With r²SCAN, we obtain for Zr2Mg3Ge [Pmm2] (remark: without LO-TO splitting) a maximum zone-center phonon frequency (no LO-TO splitting) of 363 cm^-1.
With r²SCAN, we obtain for SrTiNb<sub>2</sub>O<sub>8</sub> [C2/m, No. 12] (remark: without LO-TO splitting) a maximum zone-center phonon frequency (no LO-TO splitting) of 914 cm^-1.
Calculations on ZnScAlSSe<sub>3</sub> [P1, No. 1] with PBEsol (remark: without LO-TO splitting) yield a maximum zone-center phonon frequency (no LO-TO splitting) of 406 cm^-1.
Calculations on Pb<sub>2</sub>ZnO<sub>2</sub>Br<sub>2</sub> [C2/m, No. 12] with LDA (remark: without LO-TO splitting) yield a maximum zone-center phonon frequency (no LO-TO splitting) of 565 cm^-1.
Calculations on rhombohedral InSe (shear strain of +3.38% between the [1-100] and [11-20] directions) with rVV10 (remark: without LO-TO splitting) yield a maximum zone-center phonon frequency (no LO-TO splitting) of 211 cm^-1. Experimentally, unstrained InSe (gamma (layered), R3m) has a highest zone-centre phonon of 227 cm⁻¹ (Raman).
Calculations on MoP<sub>2</sub> [Cmc2<sub>1</sub>, No. 36] (biaxially strained by +2% in the (100) plane, cell otherwise fixed) with PET-MAD-S 1.6 (machine-learned potential) (remark: without LO-TO splitting) yield a maximum zone-center phonon frequency (no LO-TO splitting) of 458 cm^-1.
Calculations on VMnGa [I4mm, No. 107] (uniaxial strain ε = +0.75% along [001]) with r²SCAN (remark: without LO-TO splitting) yield a maximum zone-center phonon frequency (no LO-TO splitting) of 357 cm^-1.
Calculations on CrRu<sub>3</sub> [Pm-3m, No. 221] with SevenNet-l3i5 (machine-learned potential) (remark: without LO-TO splitting) yield a maximum zone-center phonon frequency (no LO-TO splitting) of 196 cm^-1.
Calculations on CaO<sub>2</sub> [C2/c, No. 15] with r²SCAN (remark: without LO-TO splitting) yield a maximum zone-center phonon frequency (no LO-TO splitting) of 893 cm^-1.
With r²SCAN, we obtain for Cd5SSeTe3 [R3m, rhombohedral] (in the Hg5SSeTe3 lattice) (remark: without LO-TO splitting) a maximum zone-center phonon frequency (no LO-TO splitting) of 265 cm^-1.
With LDA, we obtain for AgHg<sub>2</sub>GaS<sub>4</sub> [I-42m, No. 121] (biaxially strained by +2% in the (001) plane, cell otherwise fixed) (remark: without LO-TO splitting) a maximum zone-center phonon frequency (no LO-TO splitting) of 320 cm^-1.
With SevenNet-0 (machine-learned potential), we obtain for CaSc<sub>2</sub>TiO<sub>6</sub> [R-3, No. 148] (remark: without LO-TO splitting) a maximum zone-center phonon frequency (no LO-TO splitting) of 611 cm^-1.
Calculations on Nb<sub>5</sub>Ga [P2/m, No. 10] (+1.5% strain along the [100] axis, no transverse cell relaxation) with PBEsol (remark: doubtful: it relaxed to a cell whose proportions differ from the given one's by over 8%; without LO-TO splitting) yield a maximum zone-center phonon frequency (no LO-TO splitting) of 235 cm^-1.
With r²SCAN, we obtain for ReVB<sub>2</sub> [Amm2, No. 38] (remark: without LO-TO splitting) a maximum zone-center phonon frequency (no LO-TO splitting) of 745 cm^-1.
With rVV10, we obtain for SnI<sub>2</sub> [P3m1, No. 156] (shear strain of +2.25% between the [0001] and [1-100] directions) (remark: without LO-TO splitting) a maximum zone-center phonon frequency (no LO-TO splitting) of 143 cm^-1.
Calculations on Sr<sub>2</sub>Cu [I4/mcm, No. 140] with PET-MAD-S 1.6 (machine-learned potential) (remark: without LO-TO splitting) yield a maximum zone-center phonon frequency (no LO-TO splitting) of 125 cm^-1.